Calculated properties

tetragonal Cu₄Ti₃ (I4/mmm)
functional: DFT (PBEsol)
cell volume per atom: 13.4 Å³/atom
measured: volume = 13.86 Å³/atom (diffraction)